Within PET-OMat-S (machine-learned potential), Sc2ZnAl3 (R-3m) is found to have a cell volume per atom of 18 Å³/atom. Within DFT-LDA, S (C222_1) (-1.5% biaxial strain parallel to (001)) is found to have a cell volume per atom of 21 Å³/atom. Experimentally, unstrained S (Fddd) has a volume of 25.76 Å³/atom (298 K, diffraction). Within GAM, sodium thallium niobium oxide (Na2TlNbO4) (I-42m) (-2% biaxial strain parallel to (001)) is found to have a cell volume per atom of 18 Å³/atom. rubidium barium fluoride (RbBaF3) (R3c) was studied in HSE06 hybrid DFT, where its cell volume per atom equals 24 Å³/atom.